Compound; Symmetry; Case; Theory; Result; experiment
Cu2InGaTe2Se2; P1, No. 1; -; PET-OMAD-S (machine-learned potential); volume 25.4 Å³/atom; -
fluorite-type cobalt disilicide; -; -; LDA; volume 12.2 Å³/atom; volume 12.87 Å³/atom (diffraction)
Zr3N4 (zirconium(IV) nitride); Pnma, No. 62; -; r²SCAN; "lattice constant a 9.796 Å; lattice constant b 3.282 Å; lattice constant c 10.82 Å; density 6.297 g/cm³; mean distance to the nearest neighbour 2.130 Å"; "a = 9.729 Å (X-ray powder diffraction refinement, on the paper's own axes); Zr3N4 (phase not stated): density 5.9 g/cm³"
PtRh2Cd; Cmmm; -; MS-PBEl; "density of states within about 0.2 eV of the Fermi level 0.971 states/eV per atom; mean Fermi velocity 4.168 10⁵ m/s"; -
Ta8Cd; I4/mmm, No. 139; -; r²SCAN; density of states within about 0.2 eV of the Fermi level 0.827 states/eV per atom; -
Ti2AuAgAl2; P-6m2, No. 187; -; PBEsol; "elastic constant C33 178.2 GPa; elastic constant C44 49.78 GPa; Drude plasma energy (mean over directions) 3.862 eV; Drude plasma energy (in the basal plane) 2.399 eV; Drude plasma energy (along c) 5.765 eV; resistivity times mean free path, ρλ (mean over directions) 10.79 10⁻¹⁶ Ω m²"; -
Cs2SiCl5Br; I4mm, No. 107; at the lattice parameters of Cs2GeCl5Br; PBEsol; "lowest optical phonon at the zone centre (negative if imaginary) 45.32 cm⁻¹; mean electronic relative permittivity 2.900; long-wavelength refractive index (mean over directions) 1.703; birefringence (extraordinary less ordinary index) 0.013"; -
TiNbSnC; P-3m1, No. 164; at the lattice parameters of TiNbGaC; PBEsol; "resistivity from phonons at 300 K (in the basal plane) 10.63 μΩ cm; resistivity from phonons at 300 K (along c) 44.75 μΩ cm; electron-phonon coupling constant λ 0.323; electrons' mean free path at 300 K 9.378 nm"; -